Simulation summary

crystal; space group; case; functional; remark; result; measured
Hg3AsS4Cl; P63mc; -; PBE+D3; -; mean atomic volume 24.1 Å^3/atom; -
LiF; Fm3̄m; -; r2SCANh; -; unit-cell parameter a 3.977 Å; a = 4 Å
ZnLi₂Ge; F4̄3m; -; BLYP; -; formation energy per atom -0.35 eV per atom; -
Ta₂Ba₃Se₉; P2₁/c; -; revTPSS; -; "unit-cell parameter a 7.336 Å; length of lattice vector b 12.463 Å; cell parameter along the c axis 17.591 Å; β 97.10 degrees"; a = 7.358, b = 12.374, c = 17.593 Å (monoclinic Ba3TM2Se9 type, 273 K, single-crystal XRD, on the paper's own axes)
CaMn2O4; Pbcm; -; DFT-PBE; -; Mn spin moment 3.02 Bohr magnetons; ordered moment 3.6 μB (orthorhombic, for Mn, 4.2 K)
Tl3VS4; I-43m; on the r2SCAN+rVV10 structure; r2SCAN with spin-orbit coupling; -; theoretical direct gap E_g^dir 2.10 eV; band gap 1.76 eV (cubic, photoconductivity)
VMoO5; P4/n; -; LAK; in its own antiferromagnetic order; magnetization M 0.00 μ_B/atom; -
VKO₃; Pbcm; -; HSE06+D3; -; mean atomic volume 15.2 Å^3/atom; volume 15.87 Å³/atom (diffraction)